Simulation summary

Zr5Si3B (space group P6_3/mcm, hexagonal) / PBE / shear modulus: 94 GPa / Young's modulus: 230 GPa
Mg2Mn4Fe5Ge9 (space group Cmm2, orthorhombic) / r2SCAN / energy of formation: -0.07 eV/atom
Ti3N4 (titanium(IV) nitride) (space group C2/m, monoclinic) / r2SCAN / density: 4.46 g/cm³ / energy above competing phases: 28 meV/atom / cohesive energy: 6.38 eV/atom
Sr2Sb2O7 (space group Imma) / HSE06 / net moment: 0.00 μB/atom
BeB2O4 (space group Cc, monoclinic), ISPIN = 1 / r2SCAN / density: 3.15 g/cm³ / cohesive energy: 6.62 eV/atom
TiCuAl2 (space group P4/mmm, tetragonal) / r2SCAN / calculated band gap: 0.00 eV
NaBa2RhO6 (space group Fm-3m, cubic) / PBEsol / volume: 13.7 Å³/atom
Nb2V4ZnAl (space group P4/mmm) / r2SCAN / net moment: 0.00 μB/atom
NaLi2GaP2 (space group I-42d, tetragonal) / r²SCAN+rVV10 / density: 2.59 g/cm³ / energy above competing phases: 78 meV/atom / cohesive energy: 3.04 eV/atom
S3O4Cl4 (space group P1) / r²SCAN+D3 / net moment: 0.00 μB/atom
alpha-ThSi2-type strontium disilicide / r2SCAN / energy of formation: -0.41 eV/atom; vs lab value: formation enthalpy -120.9 kJ/mol (298 K, Knudsen effusion mass spectrometry and weight loss)
NaBiTi2O6 (space group Pmc21) / HSE06 / calculated least direct gap: 3.85 eV; vs lab value: Na0.5Bi0.5TiO3 (alloy, R3c): optical gap 3.03 eV (ceramic, direct-gap Tauc plot, UV-visible Tauc plot)